First-principles data

* lithium yttrium molybdenum sulfide (LiYMo$_{6}$S$_{8}$) in P-1: hybrid DFT (HSE06) calculated bandgap energy 1.34 eV
* CuCd2(BF4)2F6 in P-1: HSEsol calculated bandgap energy 1.98 eV
* Li2Mo3Se4 in R-3: hybrid DFT (HSE06) calculated bandgap energy 2.04 eV
* magnesium nickel oxide (MgNiO$_{3}$) in R-3: DFT (r2SCAN) calculated bandgap energy 1.63 eV
* rhodium palladium phosphide (RhPdP) in Pnma: DFT (r2SCAN) calculated bandgap energy 0.00 eV
* CuInTeS in Cc: HSE06 with spin-orbit coupling calculated bandgap energy 0.96 eV
* Ca2HfTiO6 in P21/c: DFT (r2SCAN) calculated bandgap energy 3.48 eV
* BeAl2O4 in Pnma: DFT (r2SCAN) calculated bandgap energy 7.35 eV [measured: band gap 9.0 eV (single crystal, 300 K, estimate from VUV reflection and luminescence excitation spectra)]